Calculated properties

With PBEsol, we obtain for a film with its surfaces parallel to the (110) planes of InAs (ca. 9 Å thick, outermost arsenic exchanged for phosphorus) a calculated VBM–CBM gap of 0.88 eV.
Calculations on Al2InGa3P6 [Cm] with GW (G0W0 from PBE) yield a calculated VBM–CBM gap of 2.19 eV.
With PBE+rVV10L, we obtain for alpha-TiNI [Pmmn] a calculated VBM–CBM gap of 0.00 eV.
Calculations on a (11-20)-oriented trigonal Ga3NAs2 surface [P3m1] (5.6 Å thick film) with PBEsol yield a calculated VBM–CBM gap of 0.62 eV.
Measurements on bulk ZrO2 (tetragonal, P42/nmc) find a band gap of 5.8 eV. With RPBE, we obtain for a (100)-oriented tetragonal ZrO2 surface (7.2 Å thick film) a calculated VBM–CBM gap of 3.44 eV.
With r2SCAN, we obtain for a (001)-oriented orthorhombic Hf2ZrC3 surface [Immm] (4.9 Å thick film) a calculated VBM–CBM gap of 0.00 eV.
With PBEsol, we obtain for the (11-20) surface of Al3As2Sb [P3m1] (6.2 Å film) (remark: doubtful: the gap is so narrow that the bands may be crossed or inverted) a calculated VBM–CBM gap of 0.05 eV.
Calculations on MgSnO2 [P21/m] with HSE06+D3(BJ) yield a calculated VBM–CBM gap of 2.55 eV.
With HSE06@PBE, we obtain for a nanosheet of monoclinic HfSn2S5Se [Cm] (number of layers: 2) a calculated VBM–CBM gap of 1.37 eV.
With LDA, we obtain for trigonal PtPdNi2Si2 [P3m1] a calculated VBM–CBM gap of 0.00 eV.
Experimentally, Sb2SeTe2 (alloy, R-3m) has a band gap of 0.42 eV (98 K, FTIR). Calculations on rhombohedral Sb2SeTe2 [R3m] with HSE06 yield a calculated VBM–CBM gap of 0.28 eV.
Calculations on the (001) surface of GeSi2 [C2/c] (6.5 Å film, hydrogen-capped) with BLYP yield a calculated VBM–CBM gap of 1.24 eV.
Experiment gives bulk YGa2 (C32, P6/mmm) a band gap of 0 eV (a metal, no gap). Calculations on a (11-20)-oriented hexagonal YGa2 surface [P6/mmm] (8.5 Å thick film) with optB88-vdW yield a calculated VBM–CBM gap of 0.00 eV.
In experiments on bulk Lu2S3 (corundum, R-3c), the band gap is 3.18 eV. With HSE06@PBE, we obtain for the (0001) surface of Lu2S3 [R-3c] (9.0 Å film) a calculated VBM–CBM gap of 3.52 eV.
Calculations on a (010)-oriented monoclinic Ni2GeSi surface [P2_1/m] (10.1 Å thick film) with PBE yield a calculated VBM–CBM gap of 0.00 eV.
Calculations on a (100)-oriented monoclinic La4Y2O9 surface [C2/m] (13.5 Å thick film) with PBE yield a calculated VBM–CBM gap of 1.53 eV.